DFT-LDA predicts that a 2D slab of BiSnSbTe4 (uniaxial strain εyy = +1%, y in-plane and ⊥ shortest lattice vector) has an electron effective mass of 0.10 electron masses.

r2SCAN meta-GGA gives GaMn3N [Pm-3m] (treated as non-magnetic) (remark: doubtful: it includes the strain energy of another functional's geometry) an energy relative to the ferromagnetic start of 278.4 meV per Mn atom.

SevenNet-l3i5+D3(BJ) (machine-learned potential) predicts that ordered W0.5Mo0.5S1.75Se0.25 [P3m1] (+2% equibiaxial strain in (0001)) has a volume of 18.2 Å³ per atom.

AM05 predicts that Zn3Au [Pm-3m] (fixed AuCu3 cell) (remark: doubtful) has a density of states within about 0.2 eV of the Fermi level of 0.197 states/eV per atom.

DFT (PBEsol) predicts that a 2D slab of ordered Sn0.5Ge0.5Se1.25S0.75 (remark: doubtful) has an ionization energy of 6.00 eV.

DFT (PBE) predicts that Al2CuZr [P4/nmm] has an elastic constant C33 of 154.0 GPa, an elastic constant C44 of 56.87 GPa, a Poisson's ratio (Hill average) of 0.250, a longitudinal speed of sound in a polycrystal of 5.970 km/s, a transverse speed of sound in a polycrystal of 3.448 km/s and an elastic Debye temperature of 444.7 K.

SevenNet-l3i5 (machine-learned potential) gives Ni6BSi2 [P-62m] a volume of 10.3 Å³ per atom. Experimentally, it has a volume of 10.38 Å³/atom (diffraction).

DFT-LDA predicts that WZrN2 [P-3m1] has a density of states within about 0.2 eV of the Fermi level of 0.285 states/eV per atom and a mean Fermi velocity of 3.964 10⁵ m/s.

DFT (PBEsol) gives Mg10TlAs [Amm2] (on the lattice of Mg10AlAs) a density of states within about 0.4 eV of the Fermi level of 0.386 states/eV per atom.

rev-vdW-DF2 predicts that InB2Sb3 [Fmm2] (remark: doubtful) has a density of states within about 0.2 eV of the Fermi level of 0.374 states/eV per atom.

PET-MAD-S 1.6+D3(BJ) (machine-learned potential) predicts that ordered Ga0.5Al0.5N [P3m1] (+2.4% equibiaxial strain in (0001)) has a volume of 11.2 Å³ per atom.

CHGNet 0.3.0 (machine-learned potential) gives CoFeB2 [Pmn21] ([010] axis strained uniaxially by +1.5%) an energy relative to the unstrained cell of 0.774 meV/atom and a uniaxial stress, positive in tension of 2.048 GPa.

DFT (PBEsol) gives hcp Cu ((11-20)-plane biaxial strain: +2.4%, cell clamped out of plane) (remark: without LO-TO splitting) a highest zone-center phonon of 226 cm⁻¹.

GW (G₀W₀@PBEsol) gives rutile SnO2 (+2% equibiaxial strain in (110)) a computed band gap of 2.02 eV. Measurements on unstrained SnO2 (P42/mnm) find a band gap of 3.6 eV (300 K, optical).

MEAM (force field) predicts that MgLi [P-6m2] (remark: without LO-TO splitting) has a highest zone-center phonon of 229 cm⁻¹.

DFT (PBEsol) predicts that SnMoO4 [Cmmm] has a density of states within about 0.4 eV of the Fermi level of 0.437 states/eV per atom and a largest spin moment on one atom of 1.373 μB.

DFT (PBEsol) gives ZrSc2As2S2 [Pmmm] a longest distance from As to its first shell of neighbours of 2.651 Å.

DFT-LDA predicts that SnPbBr2I2 [R3m] (remark: doubtful: it includes the strain energy of another functional's geometry) has a formation energy of -0.97 eV per atom.

DFT (PBEsol) predicts that MnCo2 [Fd-3m] has a magnetic moment of 2.22 μB per atom.

LDA (VWN) predicts that WPCl [P-6m2] (P = 1 GPa) has a density of states within about 0.2 eV of the Fermi level of 0.644 states/eV per atom.

HSE06 hybrid DFT predicts that y-Y2Si2O7 has a computed band gap of 7.07 eV.

DFT (PBEsol) gives HfSiO4 [F-43m] (P = 1.5 GPa) (remark: doubtful) a volume of 22.5 Å³ per atom. Measurements on HfSiO4 (I41/amd) at ambient pressure find a volume of 10.73 Å³/atom (diffraction).

r2SCAN meta-GGA gives SiGeP2O [P21] ((010)-plane biaxial strain: +1.5%, cell clamped out of plane) an electron effective mass of 0.46 electron masses.

CHGNet 0.3.0 (machine-learned potential) predicts that hexagonal close-packed Ru (-1% equibiaxial strain in (0001)) has a lowest optical phonon at the zone centre (negative if imaginary) of 58.22 cm⁻¹.